Within PBEsol, harmonic, Pb₂BaF₆ (P-3m1, trigonal) is found to have a PBEsol frequency of the lowest zone-center optical mode (imaginary given as negative) of 40 cm⁻¹, a highest Γ-point phonon frequency without LO-TO splitting (PBEsol) of 311 cm⁻¹, a PBEsol frequency of the softest cell-doubling mode (negative values denote imaginary modes) of 26 cm⁻¹, a PBEsol frequency of the most unstable phonon mode (negative, or 0 if no mode is unstable) of 0 cm⁻¹, an ω_max (PBEsol phonons) of 330 cm⁻¹ and an average phonon wavenumber in GGA-PBEsol of 160 cm⁻¹. Within PBEsol, harmonic, BaY₂O₄ (barium yttrium oxide) (Fd-3m, cubic) is found to have a PBEsol frequency of the lowest zone-center optical mode (imaginary given as negative) of 108 cm⁻¹, a highest Γ-point phonon frequency without LO-TO splitting (PBEsol) of 556 cm⁻¹, a PBEsol frequency of the softest cell-doubling mode (negative values denote imaginary modes) of 54 cm⁻¹, a PBEsol frequency of the most unstable phonon mode (negative, or 0 if no mode is unstable) of 0 cm⁻¹, an ω_max (PBEsol phonons) of 556 cm⁻¹ and an average phonon wavenumber in GGA-PBEsol of 277 cm⁻¹. Within PBEsol, harmonic, BeBaSi₂O₆ (P2₁, monoclinic) is found to have a PBEsol frequency of the lowest zone-center optical mode (imaginary given as negative) of 72 cm⁻¹, a highest Γ-point phonon frequency without LO-TO splitting (PBEsol) of 1048 cm⁻¹, a PBEsol frequency of the softest cell-doubling mode (negative values denote imaginary modes) of 37 cm⁻¹, a PBEsol frequency of the most unstable phonon mode (negative, or 0 if no mode is unstable) of 0 cm⁻¹, an ω_max (PBEsol phonons) of 1112 cm⁻¹ and an average phonon wavenumber in GGA-PBEsol of 488 cm⁻¹. Sr(ClO₄)₂ (strontium perchlorate) (C2/m, monoclinic) was studied in PBEsol, harmonic, where its PBEsol frequency of the lowest zone-center optical mode (imaginary given as negative) equals 33 cm⁻¹, its highest Γ-point phonon frequency without LO-TO splitting (PBEsol) equals 1141 cm⁻¹, its PBEsol frequency of the softest cell-doubling mode (negative values denote imaginary modes) equals -12 cm⁻¹, its PBEsol frequency of the most unstable phonon mode (negative, or 0 if no mode is unstable) equals -12 cm⁻¹ and its ω_max (PBEsol phonons) equals 1235 cm⁻¹. Within PBEsol, harmonic, ThLi₂N₂ (P-3m1, trigonal) is found to have a PBEsol frequency of the lowest zone-center optical mode (imaginary given as negative) of 227 cm⁻¹, a highest Γ-point phonon frequency without LO-TO splitting (PBEsol) of 536 cm⁻¹, a PBEsol frequency of the softest cell-doubling mode (negative values denote imaginary modes) of 56 cm⁻¹, a PBEsol frequency of the most unstable phonon mode (negative, or 0 if no mode is unstable) of -61 cm⁻¹ and an ω_max (PBEsol phonons) of 650 cm⁻¹. NiTeSe (C2/m, monoclinic) was studied in PBEsol, harmonic, where its PBEsol frequency of the lowest zone-center optical mode (imaginary given as negative) equals 72 cm⁻¹, its highest Γ-point phonon frequency without LO-TO splitting (PBEsol) equals 247 cm⁻¹, its PBEsol frequency of the softest cell-doubling mode (negative values denote imaginary modes) equals 35 cm⁻¹, its PBEsol frequency of the most unstable phonon mode (negative, or 0 if no mode is unstable) equals 0 cm⁻¹, its ω_max (PBEsol phonons) equals 250 cm⁻¹ and its average phonon wavenumber in GGA-PBEsol equals 150 cm⁻¹. Within PBEsol, harmonic, Au₂LiCsS₂ (Cmme, orthorhombic) is found to have a PBEsol frequency of the lowest zone-center optical mode (imaginary given as negative) of 27 cm⁻¹, a highest Γ-point phonon frequency without LO-TO splitting (PBEsol) of 349 cm⁻¹, a PBEsol frequency of the softest cell-doubling mode (negative values denote imaginary modes) of 13 cm⁻¹, a PBEsol frequency of the most unstable phonon mode (negative, or 0 if no mode is unstable) of 0 cm⁻¹, an ω_max (PBEsol phonons) of 361 cm⁻¹ and an average phonon wavenumber in GGA-PBEsol of 156 cm⁻¹. AgAl3S5 (P1) was studied in PBEsol, harmonic, where its PBEsol frequency of the lowest zone-center optical mode (imaginary given as negative) equals 70 cm⁻¹, its highest Γ-point phonon frequency without LO-TO splitting (PBEsol) equals 483 cm⁻¹, its ω_max (PBEsol phonons) equals 517 cm⁻¹, its average phonon wavenumber in GGA-PBEsol equals 256 cm⁻¹, its ratio of upper to lower edge frequency of the lowest phonon band gap (PBEsol, 1 if no gap) equals 1.18 and its zero-point vibrational energy calculated with PBEsol equals 47.7 meV per atom. TiLaLiO₄ (I-4, tetragonal) was studied in PBEsol, harmonic, where its PBEsol frequency of the lowest zone-center optical mode (imaginary given as negative) equals 156 cm⁻¹, its highest Γ-point phonon frequency without LO-TO splitting (PBEsol) equals 722 cm⁻¹, its PBEsol frequency of the softest cell-doubling mode (negative values denote imaginary modes) equals 65 cm⁻¹, its PBEsol frequency of the most unstable phonon mode (negative, or 0 if no mode is unstable) equals 0 cm⁻¹, its ω_max (PBEsol phonons) equals 812 cm⁻¹ and its average phonon wavenumber in GGA-PBEsol equals 361 cm⁻¹. In experiments on KN3 (I4/mcm), the highest zone-centre phonon is 2030 cm⁻¹ (powder, IR spectroscopy). Within PBEsol, harmonic, KN₃ (potassium azide) (C2/m, monoclinic) is found to have a PBEsol frequency of the lowest zone-center optical mode (imaginary given as negative) of 83 cm⁻¹, a highest Γ-point phonon frequency without LO-TO splitting (PBEsol) of 2141 cm⁻¹, a PBEsol frequency of the softest cell-doubling mode (negative values denote imaginary modes) of -14 cm⁻¹ and an ω_max (PBEsol phonons) of 2216 cm⁻¹. Within PBEsol, harmonic, SrHfO3 (Pnma) (element: Sr) is found to have a PBEsol frequency of the lowest zone-center optical mode (imaginary given as negative) of 84 cm⁻¹, a highest Γ-point phonon frequency without LO-TO splitting (PBEsol) of 798 cm⁻¹, a PBEsol frequency of the softest cell-doubling mode (negative values denote imaginary modes) of 60 cm⁻¹, a PBEsol frequency of the most unstable phonon mode (negative, or 0 if no mode is unstable) of 0 cm⁻¹, an ω_max (PBEsol phonons) of 798 cm⁻¹ and an average phonon wavenumber in GGA-PBEsol of 293 cm⁻¹. Within PBEsol, harmonic, BaAgCuS2 (I-4m2) (element: Cu) is found to have a PBEsol frequency of the lowest zone-center optical mode (imaginary given as negative) of -50 cm⁻¹, a highest Γ-point phonon frequency without LO-TO splitting (PBEsol) of 279 cm⁻¹, a PBEsol frequency of the softest cell-doubling mode (negative values denote imaginary modes) of -60 cm⁻¹, a PBEsol frequency of the most unstable phonon mode (negative, or 0 if no mode is unstable) of -60 cm⁻¹ and an ω_max (PBEsol phonons) of 289 cm⁻¹.